| compound | space group | lab value | functional | remark | Pugh ratio (K/G) | longitudinal sound velocity [km s⁻¹] | transverse sound velocity [km s⁻¹] | average speed of sound [km s⁻¹] | Debye characteristic temperature [K] | minimum lattice thermal conductivity κ_min [W/m·K] |
|---|---|---|---|---|---|---|---|---|---|---|
| monoclinic LaPt₂Sn₂ | P2₁/m | - | r2SCAN | metallic, and in good metals electrons carry most of the heat | 5.15 | 3.62 | 1.42 | 1.61 | 169 | 0.45 |
| cubic Sb₃Zr₄ | I4̄3d | - | r2SCAN | metallic, and in good metals electrons carry most of the heat | 1.86 | 5.03 | 2.82 | 3.14 | 328 | 0.73 |
| monoclinic F₅Mo | C2/m | - | r2SCAN+U+rVV10 | - | 1.30 | 3.03 | 1.87 | 2.06 | 259 | 0.67 |
| monoclinic Ba₂Pd₂Sn | C2/c | - | r2SCAN | metallic, and in good metals electrons carry most of the heat | 2.63 | 3.17 | 1.59 | 1.79 | 175 | 0.38 |
| orthorhombic AlPt₂ | Pmma | - | r2SCAN | metallic, and in good metals electrons carry most of the heat | 2.41 | 4.73 | 2.45 | 2.74 | 334 | 0.90 |
| tetragonal Ag₄GaZn₄ | I4/mmm | - | r2SCAN | metallic, and in good metals electrons carry most of the heat | 4.10 | 3.78 | 1.62 | 1.83 | 218 | 0.62 |
| beta-Ni₂O₇P₂ | - | - | r2SCAN+U | - | 2.20 | 7.61 | 4.05 | 4.52 | 615 | 1.8 |
| Y5AgAl4 | P4/mmm | - | r2SCAN | metallic, and in good metals electrons carry most of the heat | 1.85 | 4.98 | 2.79 | 3.11 | 323 | 0.72 |
| cubic CaNi₄Sc | F4̄3m | - | r2SCAN | metallic, and in good metals electrons carry most of the heat | 2.70 | 5.51 | 2.74 | 3.08 | 379 | 1.0 |
| tetragonal Co₂DyGe₂ | I4/mmm | - | r2SCAN | metallic, and in good metals electrons carry most of the heat | 1.70 | 4.98 | 2.86 | 3.18 | 378 | 0.95 |
| Ba3B6O11(OH)2 | Pc | - | r2SCAN | - | 2.18 | 5.62 | 3.00 | 3.35 | 441 | 1.3 |
| trigonal GaMo₂Nb₆ | P3̄m1 | - | r2SCAN | metallic, and in good metals electrons carry most of the heat | 3.09 | 5.60 | 2.66 | 3.00 | 346 | 0.92 |
| AsOF3 | P1 | - | r2SCAN+rVV10 | - | 1.83 | 3.06 | 1.72 | 1.91 | 244 | 0.66 |
| TaNi6Al | P4/mmm | - | r2SCAN | metallic, and in good metals electrons carry most of the heat | 1.95 | 6.07 | 3.35 | 3.73 | 493 | 1.4 |
| orthorhombic BrClCsH | Ima2 | - | r2SCAN+rVV10 | - | 2.90 | 2.44 | 1.19 | 1.33 | 126 | 0.27 |
| PbTe | Pm-3m | PbTe (Fm-3m): transverse speed of sound 1610 m/s (300 K, ultrasonic pulse-echo), mean speed of sound 1.924 km/s (ultrasonic pulse echo); PbTe (NaCl type, Fm-3m): longitudinal speed of sound 2900 m/s; PbTe (cubic, Fm-3m): Debye temperature 125 K (single crystal) | r2SCAN+rVV10 | metallic, and in good metals electrons carry most of the heat | 3.62 | 2.67 | 1.20 | 1.35 | 128 | 0.29 |